Calculated properties

Cs2AgF4 (Cmce) by HSEsol → unit-cell edge length a 14.060 Å, length of lattice vector b 6.437 Å, lattice parameter c 6.437 Å
Ba2HgS5 (barium mercury sulfide) (Pnma) by BEEF-vdW → unit-cell edge length a 12.328 Å, length of lattice vector b 8.857 Å, lattice parameter c 8.547 Å; vs lab value: a = 12.19, b = 8.677, c = 8.371 Å (293 K, diffraction, on the paper's own axes)
scheelite-type O4SrW by rev-vdW-DF2 → unit-cell edge length a 5.433 Å, lattice parameter c 11.964 Å; vs lab value: a = 5.4, c = 11.91 Å (scheelite type)
A7 Sb by r2SCAN+D4 → unit-cell edge length a 4.327 Å, lattice parameter c 11.399 Å; vs lab value: a = 4.31, c = 11.25 Å (rhombohedral)
FeB-type LaSi by B3LYP → unit-cell edge length a 8.596 Å, length of lattice vector b 4.056 Å, lattice parameter c 6.131 Å; vs lab value: a = 8.392, b = 3.999, c = 6.062 Å (X-ray diffraction, on the paper's own axes)
fluorite-type H2La (Fm-3m) by vdW-DF-cx → unit-cell edge length a 5.609 Å; vs lab value: a = 5.663 Å (cubic, 0 K)
monoclinic Ga2S3 by PBE+D3 → unit-cell edge length a 11.095 Å, length of lattice vector b 6.392 Å, lattice parameter c 7.030 Å, unit cell parameter beta 121.01 deg; vs lab value: a = 11.117 Å (monoclinic ordered metal-deficient zinc blende, Cc setting, powder XRD, on the paper's own axes)
orthorhombic BaI2 (Pnma) by HSE06+D3 → unit-cell edge length a 8.716 Å, length of lattice vector b 5.210 Å, lattice parameter c 10.551 Å; vs lab value: a = 8.922, b = 5.304, c = 10.695 Å (diffraction, on the paper's own axes)
CsLaO12P4 (P21) by r²SCAN → unit-cell edge length a 7.258 Å, length of lattice vector b 9.335 Å, lattice parameter c 8.879 Å
D024 Pd3Ti by OFR2 → unit-cell edge length a 5.478 Å, lattice parameter c 8.944 Å; vs lab value: a = 5.49 Å (hP16)
L12 YPt3 (Pm-3m) by LAK → unit-cell edge length a 4.165 Å; vs lab value: a = 4.075 Å (ordered Cu3Au type)
beta-NaFeO2-type GaLiS2 by r2SCANh → unit-cell edge length a 6.539 Å, length of lattice vector b 7.870 Å, lattice parameter c 6.229 Å; vs lab value: a = 6.516, b = 7.864, c = 6.221 Å (powder X-ray diffraction, on the paper's own axes)
K2O3Si (P21/c) by r2SCAN0 → unit-cell edge length a 6.240 Å, length of lattice vector b 12.725 Å, lattice parameter c 15.660 Å, unit cell parameter beta 107.28 deg
Y-Ga compound YGa (Cmcm) by rVV10 → unit-cell edge length a 4.358 Å, length of lattice vector b 10.937 Å, lattice parameter c 4.079 Å; vs lab value: a = 4.302, b = 10.86, c = 4.073 Å (diffraction, on the paper's own axes)
elpasolite AgCl6Cs2Sb by r2SCAN+D3 → unit-cell edge length a 10.642 Å; vs lab value: a = 10.664 Å (213 K, diffraction)
weissbergite (S2SbTl) (P-1) by PBE+D3 → unit-cell edge length a 6.097 Å, length of lattice vector b 6.321 Å, lattice parameter c 11.758 Å, interaxial angle alpha 102.30 deg, unit cell parameter beta 97.33 deg, γ 104.65 deg; vs lab value: a = 6.123, b = 6.293, c = 11.838 Å (on the paper's own axes)
CaNb2O6 (calcium niobium oxide) (Pbcn) by vdW-DF-cx → unit-cell edge length a 14.974 Å, length of lattice vector b 5.741 Å, lattice parameter c 5.211 Å; vs lab value: a = 14.986, b = 5.748, c = 5.225 Å (powder, X-ray diffraction, on the paper's own axes)
spinel CuRh2S4 by r2SCANh → unit-cell edge length a 9.786 Å; vs lab value: a = 9.788 Å (cuprorhodsite)
Be4H2O9Si2 (Cmc21) by revPBE → unit-cell edge length a 8.870 Å, length of lattice vector b 15.650 Å, lattice parameter c 4.657 Å; vs lab value: a = 8.713, b = 15.268, c = 4.568 Å (diffraction, on the paper's own axes)
cotunnite (Cl2Pb) (Pnma) by r2SCAN+D4 → unit-cell edge length a 7.628 Å, length of lattice vector b 4.541 Å, lattice parameter c 9.110 Å; vs lab value: a = 7.608, b = 4.525, c = 9.03 Å (diffraction, on the paper's own axes)
monoclinic NiO4W by vdW-DF-cx → unit-cell edge length a 4.535 Å, length of lattice vector b 5.638 Å, lattice parameter c 4.903 Å, unit cell parameter beta 89.82 deg; vs lab value: a = 4.6, b = 5.666, c = 4.912 Å (powder X-ray diffraction, on the paper's own axes)
BrCsI2Pb (Pnma) by r2SCAN-L → unit-cell edge length a 9.060 Å, length of lattice vector b 11.691 Å, lattice parameter c 8.635 Å
Nb-Co compound NbCo3 (P63mc) by r2SCAN+D4 → unit-cell edge length a 4.708 Å, lattice parameter c 15.570 Å
CInTi2 MAX phase by revPBE+D3 → unit-cell edge length a 3.090 Å, lattice parameter c 13.927 Å; vs lab value: a = 3.134, c = 14.077 Å (polycrystal, X-ray diffraction)